{"compound": "vanadium gallium silicide V6GaSi", "space_group": "Pm-3", "system": "Ge dopant on a Ga site (Ge_Ga), sublattice concentration 1/4", "method": "DFT-PBEsol", "substitution energy E_sub [eV]": -0.78}
{"compound": "WSeTe", "space_group": "P-3m1", "system": "2D sheet, 3-layer stack", "method": "rev-vdW-DF2", "cleavage energy [J/m²]": 0.41}
{"compound": "gallium aluminum phosphide GaAl2P3", "space_group": "I-4m2", "method": "DFT-PBE", "calculated bandgap energy [eV]": 1.67}
{"compound": "rocksalt hafnium nitride", "space_group": "Fm-3m", "system": "(001) slab, 11.3 Å thick", "method": "DFT-r2SCAN", "remark": "doubtful: it includes the strain energy of another functional's geometry", "surface energy σ [J/m²]": 1.70}
{"compound": "MgNiO2", "space_group": "R-3m", "method": "DFT-PBE", "net magnetic moment μ [μB per atom]": 0.50}
{"compound": "ordered OsRuGe0.5Sn1.5", "space_group": "P1", "method": "MACE-MPA-0 (machine-learned potential)", "V/N [Å3/atom]": 16.7}
{"compound": "Mg2SnGeO6", "space_group": "R3", "system": "neutral Mg vacancy (site 1 of 2), 40-atom cell, from the pure elements", "method": "RPBE", "remark": "doubtful: it includes the strain energy of another functional's geometry", "defect formation enthalpy ΔH_f [eV]": 8.18}
{"compound": "ordered Mg0.2Cd0.8Se0.6Te0.4", "space_group": "R3m", "system": "(11-20) slab, 4.4 Å thick", "method": "WC", "E_vac − E_CBM [eV]": 3.38}
{"compound": "Al-Ag compound Al3Ag", "space_group": "Pm-3m", "system": "(111) slab, 9.3 Å thick", "method": "PET-OMAD-S (machine-learned potential)", "surface energy σ [J/m²]": 0.75}
{"compound": "Ta-Mo-Co compound TaMoCo4", "space_group": "F-43m", "system": "neutral Co antisite on the Mo site (Co_Mo), supercell size: 24 atoms, reference: pure elements", "method": "DFT-PBE", "remark": "doubtful: it includes the strain energy of another functional's geometry", "defect formation enthalpy ΔH_f [eV]": -0.07}
{"compound": "titanium trisulfide", "space_group": "P21/m", "system": "2D sheet, 2-layer stack", "method": "PBE+D3(BJ)", "calculated minimum direct band gap [eV]": 0.272, "experiment": "TiS3 (P21/m): optical gap 1.07 eV (at an unstated temperature, from the photocurrent's spectrum, on interconnected ribbons)"}
{"compound": "willemite-II silicon nitride", "system": "O dopant on a N site (O_N), sublattice concentration 1/16", "method": "DFT-PBEsol", "calculated largest E_g near the Fermi energy [eV]": 3.636, "calculated HOMO-LUMO energy gap ΔE_HL [eV]": 0.000, "experiment": "undoped Si3N4 (amorphous): band gap 5.0 eV (stoichiometric)"}